Calculated properties

## BaCaF4 (P4/mmm, tetragonal), at the lattice parameters of BaSrF4
HSE06@PBE results
theoretical band gap: 8.1 eV

## rutile GeO2 (P42/mnm)
vdW-DF-cx results
remark: without LO-TO splitting
top zone-centre optical mode: 806 1/cm
measured: highest zone-centre phonon = 870 cm⁻¹ (rutile, single crystal, nonpolarized backscattering Raman)

## TaN (P63mc, hexagonal)
MS2 results
remark: doubtful
average band velocity magnitude at E_F: 2.438 10⁵ m/s

## Al7Te10 (R32, rhombohedral), ε_biax = +1% in the (10-10) plane
PBEsol results
theoretical E_g^dir: 1.427 eV